Sc$_{2}$AuAl$_{3}$ (R$\bar{3}$m) was studied in rev-vdW-DF2, where its density of electronic states g(E) within roughly 0.4 eV on either side of the Fermi level equals 0.720 states/eV per atom. A neutral Al vacancy (site 2 of 3) in In3GaAl3N7 (R3m) (42-atom cell, from the pure elements) was studied in r2SCAN+D4, where its formation energy equals 8.4 eV. Within TASK, the (10$\bar{1}$1) facet of FePt$_{3}$ (P6$_{3}$/mmc) (thickness t = 9.7 Å) is found to have a net spin moment of 1.2 μB per atom. Se on the As site (site 1 of 3) in In$_{5}$Al$_{3}$P$_{5}$As$_{3}$ (P3m1) (on 1 of 9 sublattice sites) was studied in DFT-HSE06, where its calculated largest gap near E$_{F}$ equals 1.046 eV and its calculated energy gap between occupied and unoccupied states equals 0.000 eV. Within DFT-PBEsol, the (010) facet of Ir$_{3}$Zn$_{2}$Ga (Cmmm) (thickness t = 12.7 Å) is found to have a density of electronic states g(E) within roughly 0.2 eV on either side of the Fermi level of 0.793 states/eV per atom. Within DFT-PBEsol, MgRh$_{4}$Se$_{8}$ (F$\bar{4}$3m) is found to have a density of electronic states g(E) within roughly 0.4 eV on either side of the Fermi level of 0.617 states/eV per atom, an elastic modulus C$_{11}$ of 60.63 GPa, an elastic modulus C$_{12}$ of 47.21 GPa and an elastic modulus C$_{44}$ of -13.43 GPa. Pb on the Sn site (site 1 of 2) in InSn$_{3}$Te$_{4}$ (P4/mmm) (on 1 of 12 sublattice sites) was studied in DFT-HSE06, where its density of electronic states g(E) within roughly 0.4 eV on either side of the Fermi level equals 0.204 states/eV per atom. Within DFT-HSE06, the (100) facet of CsCaMnCl$_{6}$ (C2) (thickness t = 6.9 Å) is found to have an ionisation energy of 8.0 eV. A neutral vacant H site in γ-VH$_{2}$ (Fm$\bar{3}$m) (24-atom host supercell) was studied in TPSS, where its density of electronic states g(E) within roughly 0.4 eV on either side of the Fermi level equals 0.548 states/eV per atom. Within HISS, the (101) facet of Nb$_{4}$WSi$_{3}$ (I4/mcm) (thickness t = 11.2 Å) is found to have a calculated energy band gap of 0.0 eV. Neutral helium in an interstitial position (He_i) in lithium calcium uranium fluoride (LiCaUF8) (I-4, No. 82) (pure-element reservoirs, 33-atom supercell) was studied in DFT-HSE06 (remark: doubtful: it includes the strain energy of another functional's geometry), where its formation energy equals 0.4 eV. Ge$_{2}$As$_{2}$Te$_{5}$ (P$\bar{3}$m1) was studied in mTASK, where its calculated largest gap near E$_{F}$ equals 0.351 eV and its calculated energy gap between occupied and unoccupied states equals 0.351 eV. Within DFT-r2SCAN, a neutral molybdenum vacancy defect (VMo) (site 1 of 3) in Mo5RuIrAl intermetallic (Pmm2, No. 25) (32-atom host supercell) is found to have a mean outward NN displacement Δr around the defect of -0.028 Å and a greatest distance moved by any host atom of 0.152 Å. Within BLYP, a neutral Ga-on-Zr antisite in LiZrPtGa (F$\bar{4}$3m) (32-atom cell, chemical potentials of the pure elements) (remark: doubtful: it includes the strain energy of another functional's geometry) is found to have a formation energy of 1.7 eV. Within vdW-DF2, a neutral S-on-Sn antisite (site 2 of 2) in Nb2Sn2S7Se (P3m1) (36-atom cell, from the pure elements) (remark: doubtful: it includes the strain energy of another functional's geometry) is found to have a formation energy of 1.4 eV. Within DFT-r2SCAN, Y$_{2}$Sc$_{3}$InN$_{6}$ (Pmm2) is found to have an a of 3.308 Å, a b-axis length of 4.679 Å and a lattice constant c of 9.911 Å. The (100) facet of Na$_{2}$CdSiSe$_{4}$ (I$\bar{4}$2m) (thickness t = 11.2 Å) was studied in DFT (LDA) (remark: doubtful: it includes the strain energy of another functional's geometry), where its surface energy per unit area equals 0.3 J m-2. Within DFT (LDA), a neutral Te interstitial in Sn2BiSb3Te8 (Cm) (42-atom cell, from the pure elements) (remark: doubtful: it includes the strain energy of another functional's geometry) is found to have a formation energy of 1.0 eV. The (111) facet of CrRh$_{3}$ (Pm$\bar{3}$m) (thickness t = 8.6 Å) was studied in DFT (LDA), where its density of electronic states g(E) within roughly 0.2 eV on either side of the Fermi level equals 1.299 states/eV per atom, its spin polarization ratio near the Fermi energy equals 22.64 % and its largest local magnetic moment (spin contribution) equals 2.528 Bohr magnetons. KNaGe$_{2}$As$_{2}$ (P3m1) was studied in TASK, where its m$_{h}$* (harmonic average over directions) equals 0.545 m₀. TaMo4N5 (Amm2) was studied in vdW-DF3-opt2, where its density of electronic states g(E) within roughly 0.4 eV on either side of the Fermi level equals 0.504 states/eV per atom. Within DFT-PBEsol, the (110) facet of Zr$_{4}$CN$_{3}$ (P4/mmm) (thickness t = 4.6 Å) is found to have a work function φ of 2.5 eV. Within r2SCANh, a neutral Nb-on-Al antisite in AlNbO4 (P2/c) (48-atom cell) is found to have a calculated largest gap near E$_{F}$ of 3.491 eV, a calculated energy gap between occupied and unoccupied states of 0.966 eV, a total spin moment per cell of 2 Bohr magnetons and a largest local magnetic moment (spin contribution) of 0.680 Bohr magnetons. Within TM, Ru$_{4}$Co$_{3}$Au$_{2}$ (Fmm2) (remark: not the ground state) is found to have a net spin moment of 0.5 μB per atom. SbVO$_{4}$ (Pbcn) was studied in DFT-PBEsol (remark: doubtful: two programs disagree under PBEsol), where its m$_{h}$* (harmonic average over directions) equals 1.208 m₀. In experiments on BaZrO3 (Pm-3m), the band gap is 5.0 eV (perovskite, powder, optical spectroscopy). Within DFT-HSE06, cubic BaZrO3 (Pm-3m) is found to have a calculated largest gap near E$_{F}$ of 4.686 eV and a calculated energy gap between occupied and unoccupied states of 4.686 eV. Within optB88-vdW, Ru substituting for Mo in A15 Mo3Al (Pm-3n) (1 in 24) is found to have a density of electronic states g(E) within roughly 0.4 eV on either side of the Fermi level of 0.485 states/eV per atom. Cs$_{2}$NbSeCl$_{5}$ (I4mm) was studied in PET-OMAD-S+D3(BJ) (machine-learned potential), where its softest optical mode frequency at q = 0 (negative if unstable) equals 51.54 cm⁻¹. Within r2SCAN-L, BiInO3 (Pnma) is found to have a calculated energy band gap of 2.7 eV. Cs$_{2}$K$_{2}$Na$_{4}$TeSe$_{3}$ (Pm) was studied in DFT (LDA) (remark: doubtful: it includes the strain energy of another functional's geometry), where its ΔH$_{f}$ equals -1.2 eV atom⁻¹. Nb on the Ti site in cubic TiAl$_{3}$ (on 1 of 8 sublattice sites) was studied in AM05, where its density of electronic states g(E) within roughly 0.4 eV on either side of the Fermi level equals 0.567 states/eV per atom. The (100) facet of LaPtGe$_{3}$ (I4mm) (thickness t = 4.5 Å) was studied in DFT-PBEsol, where its work function φ equals 4.3 eV.